Within EAM (force field), Pt3Ag (Cmmm) is found to have a volume per atom of 15.0 Å³ per atom. Experiment gives Pt3Ag (Pm-3m) a volume of 14.83 Å³/atom (diffraction). W4Nb2C3Si3 (P3m1) was studied in r²SCAN, where its electronic density of states near the Fermi level (within about 0.4 eV) equals 0.424 states/eV per atom. Within PBE0, LiAuO2 (Cmcm) is found to have a theoretical direct band gap of 4.122 eV. Within MACE-MPA-0 (machine-learned potential), V6C3N (R3) is found to have an isotropic shear modulus μ (Hill approximation) of 117.5 GPa, an aggregate Young's modulus Y (VRH) of 310.9 GPa, a second-order elastic constant C11 of 445.5 GPa, a second-order elastic constant C12 of 213.5 GPa, a second-order elastic constant C13 of 227.2 GPa and a second-order elastic constant C33 of 400.2 GPa. Within r²SCAN, Fr2CaH4 (I4/mmm) is found to have a ρ of 4.796 g/cc, a ⟨dNN⟩ of 2.579 angstrom, a unit-cell parameter a of 4.629 angstrom, a c lattice constant of 15.84 angstrom and an average Ca-site bond length (6 nearest neighbors) of 2.308 angstrom. NbRu2Al (Fm-3m) (+0.8% uniaxial strain along [001]) was studied in r²SCAN, where its electronic density of states near the Fermi level (within about 0.2 eV) equals 0.044 states/eV per atom, its E_strain equals 1.033 meV/atom and its uniaxial stress (+ tensile, − compressive) equals 2.833 GPa. Within WC, hexagonal lanthanum sesquioxide (P-3m1) is found to have a volume per atom of 16.1 Å³ per atom. In experiments on La2O3 (Ia-3), the volume is 18.62 Å³/atom (diffraction). Within LDA, CS2 (carbon bisulfide) (Cmce) (at 3 GPa) is found to have a volume per atom of 17.9 Å³ per atom.